Crystal & Space group & Case & Functional & Remark & Result & experiment \\
\hline
magnesium oxide (MgO) & - & - & DFT (PBEsol) & - & unit-cell edge length a 4.210 angstrom & a = 4.216 Å (rock salt, powder, 298 K, X-ray diffraction) \\
trigonal SnSi$_{5}$C$_{6}$ & P3m1, #156 & neutral V$_{\mathrm{Si}}$ center (site 4 of 5), cell size N$_{atoms}$ = 48 & DFT (PBEsol) & - & average nearest-neighbor outward relaxation at the defect site 0.242 angstrom; largest displacement magnitude among host-lattice atoms 0.367 angstrom & - \\
trigonal Ti$_{2}$Si$_{3}$C$_{5}$ & P3m1, #156 & - & PBE0 & - & calculated maximum bandgap in the neighbourhood of the Fermi energy 2.651 eV; calculated highest occupied to lowest unoccupied eigenvalue gap 2.651 eV & - \\
monoclinic SnPb$_{2}$GeS$_{4}$ & Pm, #6 & - & rev-vdW-DF2 & - & harmonic average of the effective mass of holes over crystal directions 0.577 m0 & - \\
alpha-PbO2-type tin dioxide & - & - & HSE06@PBE & - & calculated smallest direct gap 3.133 eV & SnO2 (Pbcn): band gap = 3.74 eV (film, optical transmission) \\
rhombohedral Sb$_{2}$Se$_{2}$Te & R$\bar{3}$m, #166 & 2D sheet, 1 layer thick & MACE-MPA-0+D3(BJ) (machine-learned potential) & - & cleavage energy E$_{cl}$ 0.43 J/m^2 & - \\
orthorhombic AlBP$_{2}$ & Imm2, #44 & - & PET-OMat-S (machine-learned potential) & doubtful: it includes the strain energy of another functional's geometry & formation energy -0.06 eV/atom & - \\
tetragonal NbTiC$_{2}$ & P4/mmm, #123 & - & PET-OMAD-S (machine-learned potential) & - & mean atomic volume 10.5 Å3/atom & - \\
tetragonal magnesium aluminate (MgAl$_{2}$O$_{4}$) & I4$_{1}$/amd, #141 & Na$_{\mathrm{Mg}}$ center, substitution level 1/4 & DFT (PBE) & - & substitution energy E$_{sub}$ 4.77 eV & - \\
orthorhombic GeS & Pnma & sheet, 2 layers & vdW-DF-C09 & - & harmonic average of the effective mass of holes over crystal directions 0.320 m0 & - \\
PtTe2 & P-3m1 & (11-20) surface, 4.1 Å film & DFT (PBE) & - & density of electronic states g(E) within roughly 0.2 eV on either side of the Fermi level 0.633 states/eV per atom & - \\
NbYSe$_{6}$ & - & 2D sheet & DFT (PBE) & doubtful & WF 5.55 eV & - \\
orthorhombic Al$_{5}$Ta$_{3}$ & Pmmm, #47 & Sn$_{\mathrm{Al}}$ center (site 1 of 4), doped with 20% tin & DFT (PBE) & - & unit-cell edge length a 3.880 angstrom; b 4.203 angstrom; unit cell dimension c 8.441 angstrom; mean dopant-site bond length (CN = 12) 2.961 angstrom; relative change in volume per atom 4.979 % & - \\
trigonal WNbS$_{2}$Se$_{2}$ & P3m1, #156 & neutral Nb$_{\mathrm{W}}$ center, cell size N$_{atoms}$ = 24 & PBE+D3(BJ) & - & average nearest-neighbor outward relaxation at the defect site 0.028 angstrom; largest displacement magnitude among host-lattice atoms 0.039 angstrom & - \\
monoclinic yttrium chloride (YCl$_{3}$) & C2/m, #12 & 2D sheet, 2L & PBE+D3(BJ) & - & ionisation energy 8.27 eV & - \\
CdSnSb2 & R3m & Ga substituting for Sn, 1 in 7 & DFT (r2SCAN) & - & density of electronic states g(E) within roughly 0.4 eV on either side of the Fermi level 0.197 states/eV per atom & - \\